rhombohedral In2TeSe [R3m], freestanding sheet, 3-layer by PBEsol+D3(BJ) -> harmonic average of the effective mass of holes over crystal directions 1.627 mₑ
Hf2NbN3 [Immm], (001) surface, 4.7 Å film by PET-OMat-S (machine-learned potential) -> surface energy per unit area 2.36 J m-2
hexagonal carborundum [P-6m2], freestanding sheet, 3-layer by rev-vdW-DF2 -> cleavage energy Ecl 0.48 J m-2
TiAu4 [I4/m], (001) surface, 7.9 Å film by PBE -> electronic DOS in a window of about ±0.2 eV centered on the Fermi energy 0.643 states/eV per atom
monoclinic ZrTaN2 [C2/m], (010) slab, d_slab = 4.6 Å by PBEsol -> surface energy per unit area 2.62 J m-2
hexagonal Zn3SSe2 [P63mc], (10-10) slab, d_slab = 3.4 Å by RPBE+U (remark: doubtful: it includes the strain energy of another functional's geometry) -> surface energy per unit area 0.15 J m-2
orthorhombic Al3GaSb2As2 [Cmm2] by revPBE -> mean atomic volume 27.3 Å3/atom
matlockite-type BaFCl [P4/nmm], (100) slab, d_slab = 6.6 Å by HSE06@PBE -> E_vac − E_VBM 7.00 eV
hexagonal Mn2SbAs [P-6m2] by PBEsol -> electronic DOS in a window of about ±0.4 eV centered on the Fermi energy 0.678 states/eV per atom, spin polarization near the Fermi level -14.78 %, maximum spin magnetic moment on a single atom 2.979 μB
tetragonal Al2MnCu [P4/mmm], (110) slab, d_slab = 5.9 Å by r2SCAN (remark: doubtful: it includes the strain energy of another functional's geometry) -> surface energy per unit area 1.47 J m-2
tetragonal HfSnSi2O8 [I-4m2], Sn(Si)^× center (site 2 of 2), 36-atom cell, μi = μi(pure element) by MACE-MPA-0+D3(BJ) (machine-learned potential) -> defect formation enthalpy ΔHf 5.87 eV
tetragonal magnesium germanium diarsenide [I-42d] by LDA -> highest Γ-point phonon frequency of the simulation cell 301.9 cm-1
orthorhombic IrCoNiSi6 [Imm2] by PBEsol -> cell length a 3.824 Å, b-axis length 5.527 Å, c-axis lattice parameter 11.51 Å, theoretical density 6.531 g cm⁻³, average nearest-neighbor distance ⟨dNN⟩ 2.321 Å, shortest interatomic distance 2.296 Å
rhombohedral In3Al2P5 [R3m], (11-20) slab, d_slab = 6.1 Å by PBE -> surface energy per unit area 0.69 J m-2
rhombohedral Al2CTe [R3m], (11-20) slab, d_slab = 3.6 Å by HSE06 -> calculated VBM–CBM gap 2.24 eV
CaF2 [Pnma], (001) surface, 3.5 Å film by LDA (remark: doubtful: it includes the strain energy of another functional's geometry) -> surface energy per unit area 0.45 J m-2 [experiment: CaF2 (Fm-3m): surface energy 0.45 J/m² (298 K)]
cubic SrPtSi [P213], Ca(Sr) center, 25% Ca-doped by PBE -> cell length a 6.518 Å, average bond length at the dopant site (20 nearest neighbors) 3.646 Å, change in average atomic volume -1.749 %
orthorhombic YAgTi2O6 [Pmn21] by PBE (remark: doubtful: it includes the strain energy of another functional's geometry) -> enthalpy of formation -2.67 eV/atom
AlBN2, (11-20) film, about 8 Å thick ({110} on the underlying cubic axes) by PBE -> electron affinity χ 2.56 eV
zinc-blende CdS [F-43m], neutral Cd interstitial, 32-atom cell, Cd-rich by TPSS (remark: doubtful: it includes the strain energy of another functional's geometry) -> defect formation enthalpy ΔHf 2.51 eV
hexagonal boron monoarsenide [P63/mmc], freestanding sheet, 1 monolayer by LDA -> electron affinity χ 4.29 eV
Zr3WRu2Si3 [Amm2], (010) surface, 5.9 Å film by r2SCAN -> workfunction 3.97 eV
monoclinic ZnPS3 [C2/m], freestanding sheet, 2-layer by HSE06 -> calculated VBM–CBM gap 3.25 eV [experiment: bulk ZnPS3 (C2/m): band gap 3.5 eV]
trigonal Mg2ZnO3 [P3m1], Ga(Zn) center (site 1 of 2), substituted fraction x = 1/6 by LDA -> cell length a 3.241 Å, c-axis lattice parameter 15.27 Å, average bond length at the dopant site (4 nearest neighbors) 1.881 Å, change in average atomic volume 0.887 %